DFT results

Within DFT-r2SCAN, AuTl₂ (space group I4/mcm) is found to have a unit-cell parameter a of 7.357 Å and a lattice parameter c of 5.673 Å. Measurements on AuTl2 (I4/mcm) find a = 7.26, c = 5.6 Å (diffraction).